Calculated properties

In the lab, unstrained GaN (P63mc) shows a = 3.189, c = 5.186 Å (300 K) and a density of 6.1 g/cm³ (298 K). We ran DFT (r2SCAN) on wurtzite gallium nitride (space group P63mc) (+2.4% uniaxial strain along [1-100]) and found that its lattice parameter a is 3.241 Å, its unit-cell edge length c is 5.172 Å, its ρ_calc is 6.006 g/cm3, its mean nearest-neighbour (NN) spacing is 1.957 Å, its minimum distance from Ga to its nearest neighbors is 1.957 Å and its maximum distance from Ga to its first-shell neighbors is 1.967 Å. We ran DFT-PBEsol on GdCuO2 (space group P63/mmc) and found that its lattice parameter a is 3.590 Å, its unit-cell edge length c is 11.25 Å, its ρ_calc is 6.688 g/cm3, its mean nearest-neighbour (NN) spacing is 1.923 Å, its minimum distance from O to its nearest neighbors is 1.794 Å and its maximum distance from O to its first-shell neighbors is 1.794 Å. We ran DFT (r2SCAN) on Cs2SnBrCl3I2 (space group Fmm2) and found that its lattice parameter a is 10.55 Å, its cell length b is 11.29 Å, its unit-cell edge length c is 11.42 Å, its ρ_calc is 4.024 g/cm3, its mean nearest-neighbour (NN) spacing is 2.885 Å and its minimum distance from Cs to its nearest neighbors is 3.871 Å. When ZrAuGa (space group P-6m2) is calculated with DFT (r2SCAN), the lattice parameter a is 4.344 Å, the unit-cell edge length c is 6.795 Å, the ρ_calc is 10.71 g/cm3 and the mean nearest-neighbour (NN) spacing is 2.671 Å. We ran DFT (r2SCAN) on InAl2PAs2 (space group I-4m2) (at 2 GPa) and found that its lattice parameter a is 4.027 Å, its unit-cell edge length c is 17.10 Å, its ρ_calc is 4.187 g/cm3, its mean nearest-neighbour (NN) spacing is 2.437 Å, its minimum distance from As to its nearest neighbors is 2.432 Å and its maximum distance from As to its first-shell neighbors is 2.583 Å. In experiments on SnSe2 (P-3m1), a = 3.799 Å (CdI2 type (C6)) and the density is 6.01 g/cm³ (trigonal). When CdI2-type tin diselenide is calculated with HSE06+D3, the lattice parameter a is 3.813 Å, the unit-cell edge length c is 6.352 Å, the ρ_calc is 5.744 g/cm3, the mean nearest-neighbour (NN) spacing is 2.699 Å, the minimum distance from Sn to its nearest neighbors is 2.699 Å and the maximum distance from Sn to its first-shell neighbors is 2.699 Å. When BaRh2Sn (space group R-3m) is calculated with DFT (r2SCAN), the lattice parameter a is 4.575 Å, the unit-cell edge length c is 16.77 Å, the ρ_calc is 7.567 g/cm3, the mean nearest-neighbour (NN) spacing is 2.788 Å, the minimum distance from Ba to its nearest neighbors is 3.155 Å and the maximum distance from Ba to its first-shell neighbors is 3.155 Å. When ordered Cd0.75Zn0.25S (space group P-43m) is calculated with DFT (r2SCAN), the lattice parameter a is 5.756 Å, the ρ_calc is 4.621 g/cm3, the mean nearest-neighbour (NN) spacing is 2.425 Å, the minimum distance from Zn to its nearest neighbors is 2.355 Å and the maximum distance from Zn to its first-shell neighbors is 2.355 Å. When ZrTe (space group P4/nmm) (-1.2% biaxial strain in the (001) plane) is calculated with r2SCAN+D3(BJ), the lattice parameter a is 3.731 Å, the unit-cell edge length c is 7.103 Å, the ρ_calc is 7.351 g/cm3, the mean nearest-neighbour (NN) spacing is 2.921 Å, the minimum distance from Zr to its nearest neighbors is 2.921 Å and the maximum distance from Zr to its first-shell neighbors is 3.196 Å. We ran DFT (r2SCAN) on Sc2S2Se (space group Immm) (+1% uniaxial strain along [001]) and found that its lattice parameter a is 3.760 Å, its cell length b is 5.111 Å, its unit-cell edge length c is 11.98 Å, its ρ_calc is 3.361 g/cm3, its mean nearest-neighbour (NN) spacing is 2.597 Å and its minimum distance from Sc to its nearest neighbors is 2.569 Å. When ZnSiN2 (space group P3m1) (at 3 GPa) is calculated with DFT (r2SCAN), the lattice parameter a is 3.028 Å, the unit-cell edge length c is 5.197 Å, the ρ_calc is 4.889 g/cm3, the mean nearest-neighbour (NN) spacing is 1.770 Å, the minimum distance from Zn to its nearest neighbors is 1.935 Å and the maximum distance from Zn to its first-shell neighbors is 2.079 Å. When ordered Cs0.5Li0.5I (space group P4/nmm) is calculated with hybrid DFT (HSE06), the lattice parameter a is 5.621 Å, the unit-cell edge length c is 10.74 Å, the ρ_calc is 3.854 g/cm3 and the mean nearest-neighbour (NN) spacing is 3.071 Å. When CsNaPo (space group P4/nmm) is calculated with hybrid DFT (HSE06), the lattice parameter a is 5.445 Å, the unit-cell edge length c is 8.788 Å, the ρ_calc is 4.650 g/cm3, the mean nearest-neighbour (NN) spacing is 3.506 Å and the Po–neighbour distance averaged over the 4 closest atoms is 3.253 Å. We ran DFT (r2SCAN) on BaAu2Ga2 (space group I4/mmm) and found that its lattice parameter a is 4.578 Å, its unit-cell edge length c is 11.07 Å, its ρ_calc is 9.599 g/cm3, its mean nearest-neighbour (NN) spacing is 2.814 Å, its minimum distance from Ga to its nearest neighbors is 2.629 Å and its maximum distance from Ga to its first-shell neighbors is 2.629 Å. When Zn7Al (space group P-6m2) is calculated with DFT-PBEsol, the lattice parameter a is 5.222 Å, the unit-cell edge length c is 4.955 Å, the ρ_calc is 6.877 g/cm3 and the mean nearest-neighbour (NN) spacing is 2.610 Å. We ran DFT (r2SCAN) on PtAg3 (space group Pm-3m) and found that its lattice parameter a is 4.051 Å, its ρ_calc is 12.95 g/cm3 and its mean nearest-neighbour (NN) spacing is 2.865 Å. We ran DFT (r2SCAN) on Sr2CaBN3 (space group P4/mmm) and found that its lattice parameter a is 3.722 Å, its unit-cell edge length c is 8.396 Å, its ρ_calc is 3.829 g/cm3 and its mean nearest-neighbour (NN) spacing is 1.979 Å. We ran DFT (r2SCAN) on Pt2P3N (space group P21) (-4.5% uniaxial strain along [010]) and found that its lattice parameter a is 5.595 Å, its cell length b is 5.288 Å, its unit-cell edge length c is 5.616 Å, its ρ_calc is 9.936 g/cm3, its mean nearest-neighbour (NN) spacing is 2.013 Å and its minimum distance from Pt to its nearest neighbors is 2.232 Å. We ran DFT (r2SCAN) on NaCuSe (space group Cmcm) (at 2 GPa) and found that its lattice parameter a is 5.795 Å, its cell length b is 7.340 Å, its unit-cell edge length c is 5.718 Å, its ρ_calc is 4.519 g/cm3, its mean nearest-neighbour (NN) spacing is 2.496 Å and its minimum distance from Se to its nearest neighbors is 2.265 Å. When AuAl2 (Fm-3m) is measured, a = 5.997 Å (293 K, specimen composition Al1.95Au, X-ray diffraction) and the density is 7.5 g/cm³ (C1). When purple plague (AuAl2) is calculated with DFT (r2SCAN), the lattice parameter a is 6.012 Å, the ρ_calc is 7.669 g/cm3, the mean nearest-neighbour (NN) spacing is 2.603 Å and the Au–neighbour distance averaged over the 8 closest atoms is 2.603 Å. As measured, V2O5 (C2/c) has a = 11.972, b = 4.702, c = 5.325 Å (powder, X-ray diffraction, on the paper's own axes). As measured, V2O5 (Pmmn) has a density of 3.36 g/cm³ (293 K). When B-vanadium pentoxide (space group C2/c) is calculated with DFT (r2SCAN), the lattice parameter a is 11.85 Å, the cell length b is 4.647 Å, the unit-cell edge length c is 5.343 Å, the ρ_calc is 4.230 g/cm3, the mean nearest-neighbour (NN) spacing is 1.689 Å and the angle between the a and c axes of the conventional cell is 103.8 degrees. When ordered MgS0.25Te0.75 (space group Amm2) is calculated with hybrid DFT (HSE06), the lattice parameter a is 4.423 Å, the cell length b is 8.873 Å, the unit-cell edge length c is 12.49 Å, the ρ_calc is 3.468 g/cm3, the mean nearest-neighbour (NN) spacing is 2.632 Å and the Te–neighbour distance averaged over the 4 closest atoms is 2.773 Å. When Fe3Rh4Ge (space group P4/mmm) (at 8 GPa) is calculated with DFT (r2SCAN), the lattice parameter a is 4.066 Å, the unit-cell edge length c is 6.291 Å, the ρ_calc is 10.41 g/cm3, the mean nearest-neighbour (NN) spacing is 2.555 Å and the mean Rh-site bond distance (CN = 8) is 2.571 Å. We ran DFT (r2SCAN) on Ta2VB4 (space group Immm) and found that its lattice parameter a is 3.080 Å, its cell length b is 3.226 Å, its unit-cell edge length c is 13.82 Å, its ρ_calc is 11.03 g/cm3 and its mean nearest-neighbour (NN) spacing is 2.009 Å. We ran DFT (r2SCAN) on CaRh2TlSi (space group I4mm) (at 5 GPa) and found that its lattice parameter a is 4.143 Å, its unit-cell edge length c is 10.79 Å, its ρ_calc is 8.578 g/cm3 and its mean nearest-neighbour (NN) spacing is 2.541 Å. We ran DFT (r2SCAN) on strontium hexafluoroplumbate (space group R-3) (remark: doubtful: two programs disagree under PBEsol) and found that its lattice parameter a is 6.021 Å and its unit-cell edge length c is 15.64 Å. We ran HSE06+D3 on YVS4 (space group P-1) (at 3 GPa) and found that its lattice parameter a is 6.382 Å, its cell length b is 6.450 Å, its unit-cell edge length c is 6.518 Å, its ρ_calc is 3.362 g/cm3, its mean nearest-neighbour (NN) spacing is 2.206 Å and its minimum distance from V to its nearest neighbors is 2.071 Å. In experiments on CaMg2Sb2 (P-3m1), a = 4.649, c = 7.561 Å (polycrystal, powder X-ray diffraction) and the density is 3.95 g/cm³ (Al2CaSi2 type, direct density measurement). When CaMg2Sb2 (space group P-3m1) is calculated with DFT-PBEsol, the lattice parameter a is 4.643 Å, the unit-cell edge length c is 7.464 Å, the ρ_calc is 3.959 g/cm3, the mean nearest-neighbour (NN) spacing is 2.920 Å, the minimum distance from Ca to its nearest neighbors is 3.230 Å and the maximum distance from Ca to its first-shell neighbors is 3.230 Å. We ran DFT (r2SCAN) on Mg2YSi2 (space group P4/mmm) and found that its lattice parameter a is 4.175 Å, its unit-cell edge length c is 5.783 Å, its ρ_calc is 3.191 g/cm3, its mean nearest-neighbour (NN) spacing is 2.635 Å and its Mg–neighbour distance averaged over the 8 closest atoms is 2.838 Å. We ran DFT-PBEsol on CdSnSe (space group P3m1) and found that its lattice parameter a is 3.965 Å, its unit-cell edge length c is 5.481 Å, its ρ_calc is 6.899 g/cm3, its mean nearest-neighbour (NN) spacing is 2.861 Å and its Cd–neighbour distance averaged over the 6 closest atoms is 2.937 Å. We ran hybrid DFT (HSE06) on LiFeF4 (space group Cmmm) and found that its lattice parameter a is 6.395 Å, its cell length b is 6.795 Å, its unit-cell edge length c is 3.060 Å, its ρ_calc is 3.465 g/cm3, its mean nearest-neighbour (NN) spacing is 1.936 Å and its minimum distance from Fe to its nearest neighbors is 1.875 Å. When PtPdSe4 (space group P21/c) is calculated with r2SCAN+rVV10, the lattice parameter a is 5.734 Å, the cell length b is 5.875 Å, the unit-cell edge length c is 8.000 Å, the ρ_calc is 7.609 g/cm3, the mean nearest-neighbour (NN) spacing is 2.414 Å and the angle between the a and c axes of the conventional cell is 90.77 degrees.